- orthorhombic RbFeO₂ (Pbca, #61): r2SCAN+U V/N 16.8 Å³/atom; vs expt.: volume = 16.86 Å³/atom (298 K, diffraction)
- cubic Mn₄Co₈Ge₃P (Pm3̄m, #221): r2SCAN meta-GGA V/N 11.3 Å³/atom
- triclinic Sr₃BiO₅ (P1, #1): r2SCAN meta-GGA V/N 17.2 Å³/atom
- rhombohedral Mg₄VO₅ (R3̄m, #166): r2SCAN+U V/N 9.4 Å³/atom
- monoclinic Bi₄Fe₂O₉ (Pc, #7): r2SCAN+U V/N 14.8 Å³/atom
- trigonal S (P3₂21, #154): rev-vdW-DF2 V/N 23.6 Å³/atom; vs expt.: S (Fddd): volume = 26.15 Å³/atom (293 K, diffraction)
- BiFe2SbO8 (P2): r2SCAN+U V/N 11.4 Å³/atom
- tetragonal LaInS₂ (I4₁/amd, #141): optB86b-vdW V/N 27.4 Å³/atom
- trigonal Pt₃Se₂ (P3̄m1, #164): r2SCAN+rVV10 V/N 20.0 Å³/atom
- tetragonal Mg₃SbP (P4/nmm, #129): r2SCAN+rVV10 V/N 23.4 Å³/atom
- monoclinic BaCaPd₂O₅ (P2₁/m, #11): r2SCAN meta-GGA V/N 13.5 Å³/atom
- monoclinic NiB₈ (C2/m, #12): r2SCAN meta-GGA V/N 7.4 Å³/atom
- monoclinic Tl₂Ti₄O₉ (C2/m, #12): r2SCAN+rVV10 V/N 13.7 Å³/atom; vs expt.: volume = 13.78 Å³/atom (diffraction)
- orthorhombic V₂CrH₆ (Immm, #71): r2SCAN meta-GGA V/N 6.5 Å³/atom
- monoclinic La₂YS₅ (P2₁/m, #11), NSP calculation: r2SCAN+rVV10 V/N 23.8 Å³/atom
- monoclinic Sc₂Re (Pm, #6): r2SCAN meta-GGA V/N 21.1 Å³/atom